Computed values

compound & space group & case & functional & remark & result & observed \\
\hline
LiSbS2 & C2/c & - & r²SCAN & - & crystal density 3.777 g/cc; lattice constant a 7.883 Å; b 7.905 Å; lattice constant c 6.701 Å; angle β between the conventional lattice vectors a and c 125.7 °; smallest separation between any lithium atom and another atom 2.693 Å & a = 8.021, b = 7.924, c = 6.699 Å (293 K, powder X-ray diffraction, on the paper's own axes) \\
HP3-silicon disulfide & - & - & PBEsol & - & crystal density 2.349 g/cc; nearest-neighbor distance averaged over all atoms 2.145 Å; lattice constant a 5.499 Å; lattice constant c 8.621 Å; mean distance between the silicon site and the 4 closest atoms 2.145 Å & a = 5.42, c = 8.718 Å (diffraction); SiS2 (orthorhombic, Ibam): density = 2.02 g/cm³ \\
Ca$_{6}$AuGa & C2/m & - & PBE & - & crystal density 3.165 g/cc; nearest-neighbor distance averaged over all atoms 3.121 Å; lattice constant a 12.78 Å; b 5.627 Å; lattice constant c 7.766 Å; angle β between the conventional lattice vectors a and c 107.7 ° & - \\
Zn$_{2}$Al$_{2}$O$_{5}$ & P6$_{3}$/mmc & - & PBE & - & crystal density 4.626 g/cc; nearest-neighbor distance averaged over all atoms 1.937 Å; lattice constant a 3.116 Å; lattice constant c 22.60 Å; first-shell ⟨d⟩ at the Al site 1.947 Å & - \\
TaCoRe & P3m1 & - & PBE & - & crystal density 15.82 g/cc; nearest-neighbor distance averaged over all atoms 2.679 Å; lattice constant a 4.387 Å; lattice constant c 2.684 Å; mean distance between the rhenium site and the 8 closest atoms 2.687 Å & - \\
Pb$_{2}$HfZrO$_{6}$ & I4/m & - & PBE & - & crystal density 9.065 g/cc; nearest-neighbor distance averaged over all atoms 2.209 Å; lattice constant a 5.834 Å; lattice constant c 8.398 Å; mean distance between the lead site and the 8 closest atoms 2.793 Å & - \\
MoIr & P$\bar{3}$m1 & - & PBEsol & - & crystal density 16.21 g/cc; nearest-neighbor distance averaged over all atoms 2.666 Å; lattice constant a 2.743 Å; lattice constant c 9.058 Å; mean distance between the molybdenum site and the 12 closest atoms 2.770 Å & - \\
CsCl-type VFe & - & - & PBEsol & - & crystal density 7.750 g/cc; nearest-neighbor distance averaged over all atoms 2.459 Å; lattice constant a 2.839 Å; mean distance between the iron site and the 8 closest atoms 2.459 Å & a = 2.91 Å (diffraction) \\
MgO$_{2}$ (magnesium peroxide) & Pa$\bar{3}$ & - & PBE & - & crystal density 3.190 g/cc; nearest-neighbor distance averaged over all atoms 1.702 Å; lattice constant a 4.894 Å; smallest separation between any magnesium atom and another atom 2.105 Å & density = 3.3 g/cm³; MgO2 (Pa-3): a = 4.839 Å (nanostructure, powder XRD matched to a JCPDF card) \\
VCoSi & Pnma & - & PBE & - & crystal density 6.344 g/cc; nearest-neighbor distance averaged over all atoms 2.334 Å; lattice constant a 5.959 Å; b 3.551 Å; lattice constant c 6.826 Å; mean distance between the vanadium site and the 16 closest atoms 2.803 Å & a = 5.941 Å (powder, Guinier X-ray diffraction, on the paper's own axes) \\
InScS3 & P63/mmc & - & PBE & - & crystal density 3.611 g/cc; nearest-neighbor distance averaged over all atoms 2.555 Å; lattice constant a 4.158 Å; lattice constant c 15.72 Å; first-shell ⟨d⟩ at the S site 2.623 Å & - \\
LaPdCdCu & F$\bar{4}$3m & - & PBEsol & - & crystal density 8.690 g/cc; nearest-neighbor distance averaged over all atoms 2.968 Å; lattice constant a 6.854 Å; mean distance between the lanthanum site and the 8 closest atoms 2.968 Å & - \\
In$_{5}$GaN$_{5}$Sb & P3m1 & - & PBEsol & - & crystal density 6.768 g/cc; nearest-neighbor distance averaged over all atoms 2.157 Å; lattice constant a 3.432 Å; lattice constant c 20.09 Å; mean distance between the nitrogen site and the 4 closest atoms 2.115 Å & - \\
MnS (manganese(II) sulfide) & P6$_{3}$/mmc & - & PBE & not the ground state & crystal density 4.428 g/cc; nearest-neighbor distance averaged over all atoms 2.536 Å; lattice constant a 3.614 Å; lattice constant c 5.770 Å; mean distance between the manganese site and the 8 closest atoms 2.623 Å & MnS (Fm-3m): density = 4 g/cm³ (green form) \\
Hf2GeSiO8 & P3m1 & - & PBEsol & - & crystal density 3.442 g/cc; nearest-neighbor distance averaged over all atoms 1.759 Å; lattice constant a 5.672 Å; lattice constant c 10.14 Å; mean distance between the hafnium site and the 4 closest atoms 1.906 Å & - \\
hcp ruthenium metal & - & - & PBE & - & crystal density 12.20 g/cc; nearest-neighbor distance averaged over all atoms 2.661 Å; lattice constant a 2.720 Å; lattice constant c 4.296 Å; mean distance between the ruthenium site and the 12 closest atoms 2.690 Å & density = 12.45 g/cm³ (hexagonal), a = 2.705, c = 4.281 Å (hcp (A3), 293 K) \\
NbTiCN & P3m1 & - & PBEsol & - & crystal density 6.514 g/cc; nearest-neighbor distance averaged over all atoms 2.180 Å; lattice constant a 3.028 Å; lattice constant c 5.354 Å; mean distance between the titanium site and the 6 closest atoms 2.168 Å & - \\
LaRh$_{2}$B$_{2}$C & I4/mmm & - & PBE & - & crystal density 8.006 g/cc; nearest-neighbor distance averaged over all atoms 1.954 Å; lattice constant a 3.896 Å; lattice constant c 10.34 Å; mean distance between the rhodium site and the 4 closest atoms 2.227 Å & a = 3.896, c = 10.247 Å (polycrystal, powder X-ray diffraction) \\
Ti$_{3}$VC$_{4}$ & Pm$\bar{3}$m & - & PBEsol & - & crystal density 5.233 g/cc; nearest-neighbor distance averaged over all atoms 2.127 Å; lattice constant a 4.254 Å; mean distance between the titanium site and the 6 closest atoms 2.127 Å & - \\
SbTaBi$_{2}$Cl$_{2}$ & P$\bar{6}$m2 & - & PBE+D3(BJ) & - & crystal density 9.152 g/cc; nearest-neighbor distance averaged over all atoms 2.961 Å; lattice constant a 3.336 Å; lattice constant c 14.90 Å; mean distance between the bismuth site and the 3 closest atoms 3.039 Å & - \\
W$_{7}$Ta & P$\bar{4}$m2 & - & PBEsol & - & crystal density 18.87 g/cc; nearest-neighbor distance averaged over all atoms 2.598 Å; lattice constant a 5.056 Å; lattice constant c 5.054 Å; mean distance between the tantalum site and the 14 closest atoms 2.937 Å & - \\
Ga2In3P5 & Imm2 & - & PBEsol & - & crystal density 4.583 g/cc; nearest-neighbor distance averaged over all atoms 2.415 Å; lattice constant a 4.022 Å; b 20.12 Å; lattice constant c 5.718 Å; mean distance between the indium site and the 4 closest atoms 2.533 Å & - \\
Ta$_{2}$WC$_{3}$ & Immm & - & PBEsol & - & crystal density 15.05 g/cc; nearest-neighbor distance averaged over all atoms 2.196 Å; lattice constant a 3.112 Å; b 4.412 Å; lattice constant c 9.345 Å; mean distance between the tungsten site and the 6 closest atoms 2.201 Å & - \\
tetragonal lanthanum dicarbide & - & - & PBEsol & - & crystal density 5.476 g/cc; nearest-neighbor distance averaged over all atoms 1.736 Å; lattice constant a 3.890 Å; lattice constant c 6.528 Å; mean distance between the lanthanum site and the 10 closest atoms 2.784 Å & density = 5290 kg/m³ (CaC2 type), a = 3.934, c = 6.572 Å (diffraction) \\
InBSbAs & P3m1 & - & PBE & - & crystal density 5.646 g/cc; nearest-neighbor distance averaged over all atoms 2.304 Å; lattice constant a 4.001 Å; lattice constant c 6.838 Å; mean distance between the antimony site and the 3 closest atoms 2.421 Å & - \\
hexagonal diamond tin & - & - & PBE & - & crystal density 5.411 g/cc; nearest-neighbor distance averaged over all atoms 2.867 Å; lattice constant a 4.678 Å; lattice constant c 7.688 Å; mean distance between the tin site and the 4 closest atoms 2.871 Å & Sn (white tin, I41/amd): density = 7.29 g/cm³ (288 K) \\
CsCl-type AgLi & Pm$\bar{3}$m & - & PBEsol & - & crystal density 6.268 g/cc; nearest-neighbor distance averaged over all atoms 2.703 Å; lattice constant a 3.122 Å; mean distance between the silver site and the 8 closest atoms 2.703 Å & density = 5.99 g/cm³ (CsCl type), a = 3.174 Å (cubic) \\
Sc3HfRu8 & R3m & - & r²SCAN & - & crystal density 9.626 g/cc; nearest-neighbor distance averaged over all atoms 2.718 Å; lattice constant a 5.154 Å; lattice constant c 25.24 Å; mean distance between the ruthenium site and the 6 closest atoms 2.577 Å & - \\
infinite-layer SrFeO$_{2}$ & P4/mmm & collinear AFM, moments changing sign from one (100) plane to the next & PBE & - & crystal density 5.323 g/cc; nearest-neighbor distance averaged over all atoms 2.120 Å & - \\
ordered Sc$_{0.75}$Al$_{0.25}$N & P4/mmm & - & PBEsol & - & crystal density 4.271 g/cc; nearest-neighbor distance averaged over all atoms 2.120 Å; lattice constant a 3.116 Å; lattice constant c 8.727 Å; mean distance between the aluminum site and the 6 closest atoms 2.160 Å & - \\
Y$_{2}$MgSnO$_{6}$ & P4/mmm & - & PBEsol & - & crystal density 5.750 g/cc; nearest-neighbor distance averaged over all atoms 2.070 Å; lattice constant a 3.894 Å; lattice constant c 7.940 Å; mean distance between the yttrium site and the 12 closest atoms 2.783 Å & - \\
HfTi3Si3Ge & Pm & - & r²SCAN & - & crystal density 6.362 g/cc; nearest-neighbor distance averaged over all atoms 2.524 Å; lattice constant a 5.084 Å; b 3.689 Å; lattice constant c 6.665 Å; angle β between the conventional lattice vectors a and c 90.47 ° & - \\